Simulation summary

bct In, under biaxial strain of +1.5% in the (001) plane; AM05; average DOS within approximately ±0.2 eV of the Fermi level: 0.455 states/eV per atom; ⟨vF⟩: 15.16 10⁵ m/s; directionally averaged bare plasma frequency: 10.64 eV; in-plane Drude plasma frequency: 10.76 eV; intraband plasma energy for polarisation parallel to the c axis: 10.41 eV; ⟨ρλ⟩ (orientational average): 7.083 10⁻¹⁶ Ω m² [observed: unstrained In (I4/mmm): plasma energy 10.9 eV (unrestricted Drude plus two-Lorentz fit)]
Tl (P63/mmc), at 0.5 GPa; r²SCAN; average DOS within approximately ±0.2 eV of the Fermi level: 0.407 states/eV per atom; ⟨vF⟩: 11.50 10⁵ m/s
α-Hf, external pressure of 1.5 GPa; GGA-PBEsol; average DOS within approximately ±0.2 eV of the Fermi level: 0.789 states/eV per atom; ⟨vF⟩: 3.533 10⁵ m/s; modulus of rigidity (Hill average): 56.46 GPa; modulus of elasticity (Hill average): 146.4 GPa; elastic stiffness coefficient c11: 196.4 GPa; elastic stiffness coefficient c12: 80.51 GPa [observed: Hf (P63/mmc) at ambient pressure: shear modulus 54.7 GPa (298 K, ultrasonic interferometry), Young's modulus 139 GPa (294 K); Hf (hcp, P63/mmc) at ambient pressure: C12 77.2 GPa (single crystal, 298 K, contains 4.1 mass% Zr); Hf (hexagonal, P63/mmc) at ambient pressure: C11 188.1 GPa (single crystal, 298 K)]
delta-Ni2Al3 (P-3m1), +3% strain applied along the [0001] axis; WC; average DOS within approximately ±0.2 eV of the Fermi level: 0.262 states/eV per atom
L11 CuPt (R-3m); GGA-PBE; average DOS within approximately ±0.2 eV of the Fermi level: 0.418 states/eV per atom; ⟨vF⟩: 7.492 10⁵ m/s; directionally averaged bare plasma frequency: 7.111 eV; in-plane Drude plasma frequency: 7.959 eV; intraband plasma energy for polarisation parallel to the c axis: 4.999 eV; ⟨ρλ⟩ (orientational average): 7.997 10⁻¹⁶ Ω m²
L12 Al3Sc, under biaxial strain of +2.4% in the (111) plane; AM05; average DOS within approximately ±0.2 eV of the Fermi level: 0.349 states/eV per atom; ⟨vF⟩: 6.697 10⁵ m/s; directionally averaged bare plasma frequency: 5.662 eV; in-plane Drude plasma frequency: 5.647 eV; intraband plasma energy for polarisation parallel to the c axis: 5.692 eV; ⟨ρλ⟩ (orientational average): 13.01 10⁻¹⁶ Ω m²
CuAu-type BiNa; LDA (remark: doubtful: the k-mesh, or the interpolation on it, may be too coarse); average DOS within approximately ±0.2 eV of the Fermi level: 0.372 states/eV per atom
AlB2-type MgB2 (P6/mmm); r²SCAN; average DOS within approximately ±0.2 eV of the Fermi level: 0.218 states/eV per atom; ⟨vF⟩: 8.775 10⁵ m/s; directionally averaged bare plasma frequency: 7.088 eV; in-plane Drude plasma frequency: 7.251 eV; intraband plasma energy for polarisation parallel to the c axis: 6.749 eV; ⟨ρλ⟩ (orientational average): 9.305 10⁻¹⁶ Ω m² [observed: plasma energy 6.3 eV (in the basal plane, 295 K, ellipsometry and reflectivity), plasma energy 6.3 eV (roughly, along c, from the spectral weight below 1.7 eV, at room temperature, by ellipsometry and reflectivity, on a single crystal)]
WC-type NbN (P-6m2), -1% strain applied along the [11-20] axis; GGA-PBEsol; average DOS within approximately ±0.2 eV of the Fermi level: 0.115 states/eV per atom; directionally averaged bare plasma frequency: 1.696 eV; ⟨ρλ⟩ (orientational average): 56.75 10⁻¹⁶ Ω m²; E_strain: 1.774 meV atom⁻¹; uniaxial stress (+ tensile, − compressive): -5.329 GPa [observed: NbN (Fm-3m): plasma energy 9.15 eV (film, Drude-Lorentz fit to a published dielectric function)]
YZnSn (P63/mmc); r²SCAN; average DOS within approximately ±0.2 eV of the Fermi level: 0.436 states/eV per atom
Y2C (R-3m), +3% strain applied along the [0001] axis; LDA; average DOS within approximately ±0.2 eV of the Fermi level: 0.919 states/eV per atom; ⟨vF⟩: 2.452 10⁵ m/s
rock-salt ScS (Fm-3m); LDA; average DOS within approximately ±0.2 eV of the Fermi level: 0.511 states/eV per atom; ⟨vF⟩: 7.424 10⁵ m/s
antifluorite SnMg2 (Fm-3m); WC; average DOS within approximately ±0.2 eV of the Fermi level: 0.075 states/eV per atom
SnNi2Ti (Fm-3m); GGA-PBEsol; average DOS within approximately ±0.2 eV of the Fermi level: 0.651 states/eV per atom; ⟨vF⟩: 3.119 10⁵ m/s; modulus of rigidity (Hill average): 41.63 GPa; modulus of elasticity (Hill average): 115.7 GPa; elastic stiffness coefficient c11: 194.7 GPa; elastic stiffness coefficient c12: 164.1 GPa
NbZrC2 (P-3m1); r²SCAN; average DOS within approximately ±0.2 eV of the Fermi level: 0.316 states/eV per atom; ⟨vF⟩: 5.578 10⁵ m/s
fcc Ca (Fm-3m); GGA-PBEsol; average DOS within approximately ±0.2 eV of the Fermi level: 1.245 states/eV per atom; ⟨vF⟩: 3.495 10⁵ m/s; modulus of rigidity (Hill average): 8.00 GPa; modulus of elasticity (Hill average): 20.90 GPa; elastic stiffness coefficient c11: 22.71 GPa; elastic stiffness coefficient c12: 15.58 GPa [observed: shear modulus 7.85 GPa (348 K), Young's modulus 20 GPa (fcc), C11 28 GPa, C12 16 GPa (single crystal)]
RuIr (P4/mmm); GGA-PBE; average DOS within approximately ±0.2 eV of the Fermi level: 0.936 states/eV per atom; ⟨vF⟩: 6.668 10⁵ m/s; directionally averaged bare plasma frequency: 9.727 eV; in-plane Drude plasma frequency: 9.781 eV; intraband plasma energy for polarisation parallel to the c axis: 9.620 eV; ⟨ρλ⟩ (orientational average): 3.995 10⁻¹⁶ Ω m²
CaF2-type CoSi2, +1.5% strain applied along the [001] axis; GGA-PBEsol; average DOS within approximately ±0.2 eV of the Fermi level: 0.342 states/eV per atom; ⟨vF⟩: 7.459 10⁵ m/s; directionally averaged bare plasma frequency: 6.428 eV; in-plane Drude plasma frequency: 6.384 eV; intraband plasma energy for polarisation parallel to the c axis: 6.515 eV; ⟨ρλ⟩ (orientational average): 9.285 10⁻¹⁶ Ω m² [observed: unstrained CoSi2 (Fm-3m): plasma energy 5.8 eV (optical)]
AlB2-type ZrB2, under biaxial strain of -2.4% in the (11-20) plane; GGA-PBEsol; average DOS within approximately ±0.2 eV of the Fermi level: 0.099 states/eV per atom; directionally averaged bare plasma frequency: 4.516 eV; ⟨ρλ⟩ (orientational average): 22.68 10⁻¹⁶ Ω m²; E_strain: 23.62 meV atom⁻¹; average in-plane stress (σxx + σyy)/2 (tensile > 0): -16.46 GPa
Al3Co (P4/mmm); GGA-PBEsol; average DOS within approximately ±0.2 eV of the Fermi level: 0.445 states/eV per atom; ⟨vF⟩: 5.753 10⁵ m/s; modulus of rigidity (Hill average): 33.70 GPa; modulus of elasticity (Hill average): 91.94 GPa; elastic stiffness coefficient c11: 227.4 GPa; elastic stiffness coefficient c12: 72.54 GPa
Hf3ZrN4 (P-6m2); GGA-PBEsol; average DOS within approximately ±0.2 eV of the Fermi level: 0.260 states/eV per atom; modulus of rigidity (Hill average): 171.3 GPa; modulus of elasticity (Hill average): 425.7 GPa; elastic stiffness coefficient c11: 537.3 GPa; elastic stiffness coefficient c12: 149.1 GPa; elastic stiffness coefficient c13: 136.6 GPa
C15 Ni2Ca (Fd-3m), fixed YNi2 cell; GGA-PBE; average DOS within approximately ±0.2 eV of the Fermi level: 0.919 states/eV per atom; largest single-site spin moment (m_max): 0.000 μ_B
TaWC2 (Imm2); r²SCAN; average DOS within approximately ±0.2 eV of the Fermi level: 0.555 states/eV per atom; ⟨vF⟩: 3.406 10⁵ m/s; directionally averaged bare plasma frequency: 4.471 eV; ⟨ρλ⟩ (orientational average): 10.12 10⁻¹⁶ Ω m²
rock-salt YS (Fm-3m), at 1 GPa; GGA-PBE; average DOS within approximately ±0.2 eV of the Fermi level: 0.441 states/eV per atom; ⟨vF⟩: 9.071 10⁵ m/s
rock salt ScN, under biaxial strain of +1.5% in the (001) plane; GGA-PBEsol; average DOS within approximately ±0.2 eV of the Fermi level: 0.027 states/eV per atom; E_strain: 7.085 meV atom⁻¹; average in-plane stress (σxx + σyy)/2 (tensile > 0): 6.536 GPa
MoTi2CN2 (I4mm); r²SCAN; average DOS within approximately ±0.2 eV of the Fermi level: 0.422 states/eV per atom; directionally averaged bare plasma frequency: 6.248 eV; in-plane Drude plasma frequency: 7.468 eV; intraband plasma energy for polarisation parallel to the c axis: 2.359 eV; ⟨ρλ⟩ (orientational average): 7.920 10⁻¹⁶ Ω m²; bulk resistivity × MFP, basal plane: 5.696 10⁻¹⁶ Ω m²
FeSc2 (I4/mcm); GGA-PBEsol; average DOS within approximately ±0.2 eV of the Fermi level: 1.041 states/eV per atom; modulus of rigidity (Hill average): 21.97 GPa; modulus of elasticity (Hill average): 61.14 GPa; elastic stiffness coefficient c11: 140.8 GPa; elastic stiffness coefficient c12: 79.12 GPa; elastic stiffness coefficient c13: 61.62 GPa
B2 MgY (Pm-3m), +0.8% uniaxial strain along [110]; r²SCAN; average DOS within approximately ±0.2 eV of the Fermi level: 1.120 states/eV per atom; ⟨vF⟩: 3.415 10⁵ m/s; E_strain: 0.354 meV atom⁻¹; uniaxial stress (+ tensile, − compressive): 0.529 GPa
inverse perovskite AlSc3C; r²SCAN (remark: doubtful); average DOS within approximately ±0.2 eV of the Fermi level: 0.133 states/eV per atom
Mg2Pb (Fm-3m); LDA; average DOS within approximately ±0.2 eV of the Fermi level: 0.077 states/eV per atom
PtNiSi4 (R-3m), on the lattice of CoNiSi4; GGA-PBEsol; average DOS within approximately ±0.2 eV of the Fermi level: 0.283 states/eV per atom
Ag (Fm-3m); GGA-PBE (remark: doubtful); average DOS within approximately ±0.2 eV of the Fermi level: 0.276 states/eV per atom